Simulation summary

Y$_2$(CO$_3$)$_3$ (diyttrium tricarbonate) [I2$_1$3], (111) face, 3 O termination above 3 O, 3 O and 3 C, from the bulk band edges by HSE06 → electron affinity (EA) 1.3 eV
double perovskite Ba$_2$NiMoO$_6$ (100), O termination above 2 Ba, from the bulk band edges by r²SCAN+U → electron affinity (EA) 1.4 eV
Mg2C3 [Pnnm], (001) surface, ending in Mg2C3 over Mg2C3, from the bulk band edges by HSE06 → electron affinity (EA) 2.1 eV
Rb2BiMoO4(PO4) [Ibca], (001) surface, ending in 2 O over Mo, from the bulk band edges by HSE06 → electron affinity (EA) 2.2 eV
K$_3$Os(SO$_2$)(CN)$_4$·H$_2$O (010) [P$\bar{1}$], H termination above OH (out of ONH), N (out of ONH) and KC, from the bulk band edges by r²SCAN+rVV10 → electron affinity (EA) 2.8 eV
GaRuO$_4$ (001) [P2$_1$/c], 2 O termination above GaRu, from the bulk band edges by r2SCAN → electron affinity (EA) 6.1 eV
HfGeO4 [I41/a], (101) surface, ending in O over Ge, from the bulk band edges by r2SCAN → electron affinity (EA) 3.3 eV
AlSb [F-43m], (110) surface, ending in AlSb over AlSb, from the bulk band edges by r²SCAN+rVV10 → electron affinity (EA) 3.6 eV; vs measured: electron affinity 3.6 eV ((110) face, photoelectric threshold minus the band gap)
ordered Sr$_{0.5}$Ca$_{0.5}$N (001) [C2/m], Ca termination above N, from the bulk band edges by HSE06 → electron affinity (EA) 1.1 eV
LiScS2 [R-3m], (10-11) surface, ending in half a plane of Li over S, from the bulk band edges by HSE06 → electron affinity (EA) 3.5 eV
Bi$_3$ScSe$_6$ (100) [P2$_1$/m], Bi termination above Se, from the bulk band edges by r²SCAN+rVV10 → electron affinity (EA) 4.0 eV
Sc$_2$IrO$_6$ (100) [P4$_2$/mnm], O termination above 2 O, from the bulk band edges by r2SCAN → electron affinity (EA) 6.8 eV
Ba$_2$LaAlTe$_5$ (010) [Cmc2$_1$], Te termination above Te, from the bulk band edges by r²SCAN+rVV10 → electron affinity (EA) 4.5 eV
MnSnVF$_6$ (10$\bar{1}$2) [P$\bar{3}$1c], 2 F termination above 2 F and MnV, from the bulk band edges by HSE06 → electron affinity (EA) 2.0 eV
ordered Mg$_{0.5}$Zn$_{0.5}$S (10$\bar{1}$2) [P3m1], half a layer of Mg termination above S, from the bulk band edges by HSE06 → electron affinity (EA) 3.6 eV
In$_2$Se$_3$ (indium sesquiselenide) [P$\bar{3}$m1], (10$\bar{1}$2) face, Se termination above In, from the bulk band edges by r²SCAN+rVV10 → electron affinity (EA) 5.5 eV; vs measured: In2Se3 (α): electron affinity 3.6 eV (nanostructure, 57 nm thick nanosheet)
TlAlI$_4$ (001) [P2$_1$/c], I termination above I and TlAl, from the bulk band edges by r²SCAN+rVV10 → electron affinity (EA) 3.0 eV
Cd4Te3S [Pmn21], (100) surface, ending in Cd2TeS over Cd, from the bulk band edges by r²SCAN+rVV10 → electron affinity (EA) 4.4 eV
ordered Ga$_{0.5}$Al$_{0.5}$N (10$\bar{1}$0) [P3m1], GaN termination above AlN, from the bulk band edges by r2SCAN → electron affinity (EA) 2.7 eV
Ba2Sn [Pnma], (100) surface, ending in Ba over Ba, from the bulk band edges by HSE06 → electron affinity (EA) 1.6 eV
Rb$_2$CoF$_4$ (001) [I4/mmm], RbF termination above CoF$_2$, from the bulk band edges by HSE06 → electron affinity (EA) -0.2 eV
Ba$_2$Si$_3$O$_8$ (dibarium trisilicate) [P2$_1$], (001) face, O termination above Ba, from the bulk band edges by r2SCAN → electron affinity (EA) 0.4 eV
AgHg$_2$BS$_4$ (010) [Pmn2$_1$], S termination above Ag, from the bulk band edges by r2SCAN → electron affinity (EA) 5.3 eV
NaY(BH$_4$)$_4$ (sodium yttrium borohydride) [C222$_1$], (100) face, half a layer of H termination above 2 H (out of B$_2$H$_2$), 2 B (out of B$_2$H$_2$), 2 H, half a layer of H and 2 H, from the bulk band edges by HSE06 → electron affinity (EA) 2.7 eV
BiMnSnO$_6$ (100) [P4$_2$nm], O termination above 2 O, BiMnSn, 2 O, O, O, 2 O, BiMnSn and 2 O, from the bulk band edges by HSE06 → electron affinity (EA) 6.1 eV
CoAs$_2$O$_6$ (0001) [P$\bar{3}$1m], half a layer of Co termination above 3 O, from the bulk band edges by r²SCAN+U → electron affinity (EA) 3.5 eV
GeAs$_2$Se$_4$ (10$\bar{1}$7) [R$\bar{3}$m], half a layer of GeAs$_2$Se$_2$ termination above Se, from the bulk band edges by HSE06 → electron affinity (EA) 4.2 eV
Cd4Te2SeS [I-42m], (110) surface, ending in Cd2Te2 over Cd2SeS, from the bulk band edges by r²SCAN+rVV10 → electron affinity (EA) 4.9 eV
Cu$_2$Al$_2$SeS$_3$ (110) [C2], Cu termination above S, from the bulk band edges by HSE06 → electron affinity (EA) 3.2 eV
ordered In$_{1.75}$Ga$_{0.25}$O$_3$ (21$\bar{1}$) [C2/c], 3 O termination above 2 O, from the bulk band edges by r2SCAN → electron affinity (EA) 5.1 eV
ordered Sr$_{0.5}$Ca$_{0.5}$Se (10$\bar{1}$7) [R$\bar{3}$m], half a layer of Ca termination above Se, from the bulk band edges by r²SCAN+rVV10 → electron affinity (EA) 2.2 eV
BaNi$_2$S$_4$ (010) [P2$_1$/m], half a layer of NiS$_2$ termination above BaNiS$_2$, from the bulk band edges by HSE06 → electron affinity (EA) 4.0 eV